First-principles data

| Crystal | Symmetry | Case | measured | Method | Remark | Highest Γ-point phonon frequency [cm⁻¹] |
|---|---|---|---|---|---|---|
| WAl2 | Cmcm, orthorhombic | at 1.5 GPa | - | r²SCAN | without LO-TO splitting | 434 |
| GaCl2I | P-1 | at 0.5 GPa | - | HSE06+D3 | without LO-TO splitting | 422 |
| CsKAsH | P3m1 | on the lattice of CsKPH | - | r²SCAN | without LO-TO splitting | 1971 |
| IrNiGe4 | P4/mmm, tetragonal | - | - | r²SCAN | without LO-TO splitting | 235 |
| chalcopyrite CuInSe2 | I-42d | +2.4% biaxial strain in the (110) plane, other dimensions held | unstrained CuInSe2 (I-42d): highest zone-centre phonon = 212 cm⁻¹ (unpolarised far-infrared reflectivity) | GGA-PBEsol | without LO-TO splitting | 194 |
| SnNbGe2 | Pmc21 | - | - | r²SCAN | without LO-TO splitting | 259 |
| LaCu2Sn3 | P6/mmm, hexagonal | - | - | LDA | without LO-TO splitting | 198 |
| In2GaAlSe4 | C2, monoclinic | biaxially strained by +4.5% in the (001) plane, cell otherwise fixed | - | r²SCAN | without LO-TO splitting | 337 |
| Cs2SeCl4Br2 | I4/mmm | - | - | WC | without LO-TO splitting | 277 |
| NaLi2Zr3Rh3Sn3 | Imm2, orthorhombic | at 9 GPa | - | HSE06 | without LO-TO splitting | 430 |
| thortveitite-type In2Ge2O7 | - | biaxially strained by +1.5% in the (001) plane, cell otherwise fixed | - | r²SCAN | without LO-TO splitting | 996 |
| MgPb2S2Se | Immm, orthorhombic | - | - | GGA-PBEsol | without LO-TO splitting | 215 |
| MgSO4 | I4_1/amd, tetragonal | - | MgSO4 (Pnma): highest zone-centre phonon = 1256 cm⁻¹ (powder, Raman spectroscopy) | GGA-PBEsol | without LO-TO splitting | 1130 |
| NiCu3Ag2 | P-3m1, trigonal | +2% uniaxial deformation along [0001] | - | HSE06 | without LO-TO splitting | 241 |
| Ni2As | Fm-3m, cubic | - | - | r²SCAN | without LO-TO splitting | 263 |
| zinc blende HgTe | - | - | HgTe (zinc blende, F-43m): highest zone-centre phonon = 116 cm⁻¹ (film, 1.5 K, resonant Raman scattering) | Stillinger-Weber (force field) | without LO-TO splitting | 171 |
| iridarsenite (IrAs2) | - | - | - | PET-OMAD-S (machine-learned potential) | without LO-TO splitting | 312 |
| CuS | P6_3mc, hexagonal | biaxially strained by +2.4% in the (0001) plane, cell otherwise fixed | CuS (hexagonal covellite, P63/mmc): highest zone-centre phonon = 471 cm⁻¹ (film, Raman spectroscopy) | GGA-PBEsol | without LO-TO splitting | 310 |
| Ga2Al3As5 | Cm | -1.6% uniaxial strain along [100] | - | HSE06 | without LO-TO splitting | 379 |
| TiSi2Se6 | P-31m, trigonal | - | - | vdW-DF2 | without LO-TO splitting | 283 |
| LaRuNAs | P4/nmm, tetragonal | - | - | HSE06 | without LO-TO splitting | 674 |
| ZrGe | Cmcm, orthorhombic | biaxially strained by +3% in the (001) plane | - | PET-OMAD-S (machine-learned potential) | without LO-TO splitting | 241 |
| ZrTiGeS6 | P3m1, trigonal | - | - | rVV10 | without LO-TO splitting | 364 |
| B33 NiTi | Cmcm, orthorhombic | biaxially strained by -1.5% in the (001) plane, cell otherwise fixed | - | GGA-PBEsol | without LO-TO splitting | 271 |